DFT results

According to PBE+D3(BJ), rhombohedral tungsten disulfide has a low-frequency dielectric constant of 11.8.

At the DFT (LDA) level, ordered Mg<sub>0.25</sub>Cd<sub>0.25</sub>Zn<sub>0.5</sub>O [No. 25] (remark: doubtful) shows a low-frequency dielectric constant of 9.3.

According to DFT-PBEsol, cubic strontium chloride has a low-frequency dielectric constant of 7.8. When SrCl2 (Fm-3m) is measured, the static permittivity is 9.2 (at 3.75 MHz).

According to DFT-PBEsol, calcite-type scandium borate ([0001], [1-100] shear strain component = +2.4%) (remark: doubtful: differences from other cells or methods may come from unequal k-meshes, smearings or other settings) has a low-frequency dielectric constant of 14.5.

At the DFT-PBEsol level, wurtzite magnesium sulfide shows a low-frequency dielectric constant of 6.7. When MgS (rock salt, Fm-3m) is measured, the static permittivity is 11.

According to DFT-PBEsol, La2PbZrO6 [R-3] has a low-frequency dielectric constant of 41.3.

At the DFT-PBEsol level, sodium thioantimonate [No. 217] (uniaxial strain ∥ [111]: -2%) shows a low-frequency dielectric constant of 13.7.

According to DFT-PBEsol, α-quartz germania (uniaxially strained by +1.5% along [1-100], zero transverse strain) has a low-frequency dielectric constant of 6.3. In experiments on unstrained GeO2 (P42/mnm), the static permittivity is 14.5 (single crystal, in the basal plane, infrared reflectance).